Calculated properties

RhZn6 (space group C2/c); vdW-DF-cx; magnetic moment 0.00 μB per atom
CaRh2Si (space group Pnma); r²SCAN; magnetic moment 0.00 μB per atom
Li4Sr3Ge2N6 (space group C2/m); r2SCANh; magnetic moment 0.00 μB per atom
Ti4CO (space group I41md); r²SCAN; magnetic moment 0.00 μB per atom
RbSc(SeO3)2 (space group P63mc); r²SCAN; magnetic moment 0.00 μB per atom
Ba12Ga3O5 (space group Ia-3d); HSE06+D3; magnetic moment 0.00 μB per atom
Tl2Cu2SnS4 (space group Ibam); HSE; magnetic moment 0.00 μB per atom
Pr2Ga2Ge (space group Immm); r²SCAN (remark: 4f moments left out); magnetic moment 0.15 μB per atom
L21 Rh2MnGe; r²SCAN; magnetic moment 1.25 μB per atom; vs observed: net moment 1.16 μB/atom
W2AlB2 (space group P4/mbm); r²SCAN; magnetic moment 0.00 μB per atom
Li4Fe2Si3O10 (space group C2/c); r2SCAN+U; magnetic moment 0.00 μB per atom
VBO4 (space group C2221); r²SCAN; magnetic moment 0.00 μB per atom
Lu3Pt4 (space group R-3); r²SCAN; magnetic moment 0.00 μB per atom
Y4N3 (space group R-3m); r2SCAN+rVV10; magnetic moment 0.00 μB per atom
CdIn4P4S (space group R3m); r2SCAN+rVV10; magnetic moment 0.00 μB per atom
Bi2FeTe4 (space group Pnma); r²SCAN; magnetic moment 0.00 μB per atom
BiO2 (space group C2/c); HSE; magnetic moment 0.00 μB per atom
Rb2LaNb2O7 (space group Cmcm); r²SCAN; magnetic moment 0.00 μB per atom
TaMn3Pd12 (space group I4/mmm); r²SCAN; magnetic moment 0.00 μB per atom
Ba3LaO4 (space group C2/m); r2SCAN+rVV10; magnetic moment 0.00 μB per atom
Y2InSe (space group P63/mmc); r²SCAN; magnetic moment 0.00 μB per atom
thallium purple bronze TlMo6O17; r²SCAN; magnetic moment 0.00 μB per atom
Tl3SiTe3 (space group P-1); r²SCAN; magnetic moment 0.00 μB per atom
WOs3 (space group P63/mmc); r²SCAN; magnetic moment 0.00 μB per atom